Calculated properties

1. rocksalt TmTe [Fm3̄m], 4f electrons not frozen in the core: RPBE a-axis length 6.399 Å; vs measured: a = 6.35 Å (NaCl structure)
2. WOCl₄ [I4]: vdW-DF2 a-axis length 8.679 Å, lattice parameter c 4.006 Å; vs measured: a = 8.463, c = 3.989 Å (tetragonal, X-ray powder diffraction)
3. Nb₂MnO₆ [Pbcn]: r2SCAN+D4 a-axis length 14.365 Å, lattice constant b 5.747 Å, lattice parameter c 5.059 Å; vs measured: a = 14.424, b = 5.761, c = 5.084 Å (diffraction, on the paper's own axes)
4. CrSc₃O₆ [R3̄]: RPBE a-axis length 8.896 Å, lattice parameter c 10.380 Å; vs measured: a = 8.82, c = 10.22 Å
5. cubic diamond (C): revTPSS a-axis length 3.561 Å; vs measured: a = 3.567 Å (diamond, 298 K, natural specimen, X-ray diffraction)
6. strontianite (SrCO₃) [Pnma]: vdW-DF-cx a-axis length 5.945 Å, lattice constant b 5.118 Å, lattice parameter c 8.404 Å; vs measured: a = 6.023 Å (powder X-ray diffraction, on the paper's own axes)
7. rocksalt EuS [Fm3̄m]: PBEsol a-axis length 5.727 Å; vs measured: a = 5.968 Å (rocksalt, 298.15 K)
8. orthorhombic CrAg₂O₄: PBE a-axis length 10.287 Å, lattice constant b 7.011 Å, lattice parameter c 5.646 Å; vs measured: a = 10.065, b = 7.013, c = 5.538 Å (powder X-ray diffraction, on the paper's own axes)
9. MoI₂ [Cmce]: revPBE (remark: it relaxed far from the starting structure) a-axis length 19.430 Å, lattice constant b 13.185 Å, lattice parameter c 13.185 Å; vs measured: a = 15.803, b = 12.562, c = 12.562 Å (diffraction, on the paper's own axes)
10. sulvanite-type NbCu₃S₄: revPBE+D3 a-axis length 5.351 Å; vs measured: a = 5.501 Å (powder XRD)
11. CaB₆ [Pm3̄m]: PBE a-axis length 4.147 Å; vs measured: a = 4.152 Å (CaB6 type, 300 K, X-ray diffraction)
12. wurtzite MgTe [P63mc]: revPBE a-axis length 4.650 Å, lattice parameter c 7.563 Å; vs measured: a = 4.54, c = 7.39 Å (wurtzite, 298 K)